Calculated properties

We ran PBEsol on Zr9O2N4 (C2/m, No. 12) and found that its E_f is -1.80 eV per atom.
We ran r²SCAN on TiIr4 (C2/m) (no spin) and found that its E_f is -0.47 eV per atom.
When K2C2O4 (Pbam) is calculated with r2SCAN+rVV10, the E_f is -1.72 eV per atom. As measured, K2C2O4 (Pbam) has a formation enthalpy of -1347 kJ/mol (powder, 298.15 K, solution calorimetry).
We ran r²SCAN on Ti6O2N (P-31m) and found that its E_f is -1.79 eV per atom.
When CeNiCuGe2 (P4/nmm, No. 129) is calculated with r²SCAN, the E_f is -0.65 eV per atom.
We ran r²SCAN on LiY3Ga2 (P4/mmm, No. 123) and found that its E_f is -0.42 eV per atom.
We ran r2SCAN+rVV10 on YGa3 (P6_3/mmc, No. 194) and found that its E_f is -0.60 eV per atom.
We ran r²SCAN on Ti8V15O52(AsO4) (R3) and found that its E_f is -2.70 eV per atom.